Simulation summary

Sb (antimony) (Pm-3m), P = 1 GPa; GGA-PBE; lattice constant a 3.092 Å; density 6.840 g/cm³; mean distance to the nearest neighbour 3.092 Å [experiment: Sb (Pm-3m) at ambient pressure: a = 3.16 Å (diffraction); Sb (R-3m) at ambient pressure: density = 6.6 g/cm³ (specific gravity)]
TaCu (C2/m), (010) biaxial strain, ε<sub>∥</sub> = +2%, ε<sub>⊥</sub> = 0; GGA-PBE; computed band gap 0.00 eV
InP (indium phosphide), (001) biaxial strain, ε<sub>∥</sub> = +2%, ε<sub>⊥</sub> = 0; PBE+D4; hole mass (harmonic mean over directions) 0.081 m_e; energy relative to the unstrained cell 8.736 meV/atom; mean in-plane stress, positive in tension 2.633 GPa [experiment: unstrained InP (F-43m): hole mass = 0.4 m_e (298 K)]
Ba<sub>2</sub>OCl<sub>2</sub> (Cmmm); DFT-LDA; volume 25.8 Å³ per atom
akimotoite (MgSiO3) (R-3), -3% biaxial strain in the (0001) plane; PET-OMat-S (machine-learned potential); volume 8.6 Å³ per atom [experiment: unstrained MgSiO3 (R-3): volume = 8.75 Å³/atom (diffraction)]
Li<sub>2</sub>PbWO<sub>6</sub> (P4/m); r²SCAN (remark: doubtful); hole mass (harmonic mean over directions) 1.775 m_e
TaCo<sub>2</sub> (Fd-3m), (111) plane strained biaxially by +0.5%; EAM (force field); energy relative to the unstrained cell 0.627 meV/atom; mean in-plane stress, positive in tension 1.532 GPa
wurtzite CdO (P63mc), -1% biaxial strain in the (0001) plane; GGA-PBEsol (remark: doubtful); energy relative to the unstrained cell 0.946 meV/atom
HfZr<sub>2</sub>WF<sub>12</sub> (R-3m); GGA-PBEsol; density of states within about 0.4 eV of the Fermi level 0.565 states/eV per atom
Pb<sub>2</sub>SiGeN<sub>4</sub> (P3m1), (0001) plane strained biaxially by +2%; PBE+D3(BJ); energy relative to the unstrained cell 11.12 meV/atom; mean in-plane stress, positive in tension 5.385 GPa
Co2Ag2AlAs (P3m1); optB86b-vdW (remark: doubtful); largest spin moment on one atom 0.000 μB
SnGeSe4 (P-3m1); PBE+D3(BJ); lattice constant a 3.731 Å; lattice constant c 11.82 Å; density 5.909 g/cm³; mean distance to the nearest neighbour 2.657 Å
Mo<sub>2</sub>Se<sub>3</sub>Te (P3m1), uniaxially strained by +1.5% along [0001]; GW (G0W0 from PBE); computed smallest direct gap 1.472 eV [experiment: Mo2Se3Te (alloy, P63/mmc): optical gap = 1.42 eV (1 layer, photoluminescence peak)]
BaCaNb2O6 (P4/mmm), +1.5% uniaxial strain along [100]; GGA-PBEsol; density of states within about 0.2 eV of the Fermi level 0.243 states/eV per atom; energy relative to the unstrained cell 2.350 meV/atom; uniaxial stress, positive in tension 3.926 GPa
HfNF (F-43m); GGA-PBE; volume 11.5 Å³ per atom
Mn<sub>3</sub>CoNi<sub>4</sub> (Cmmm), (001) plane strained biaxially by -1.6%; MEAM (force field) (remark: doubtful: it relaxed to a cell whose proportions differ from the given one's by over 8%); volume 11.3 Å³ per atom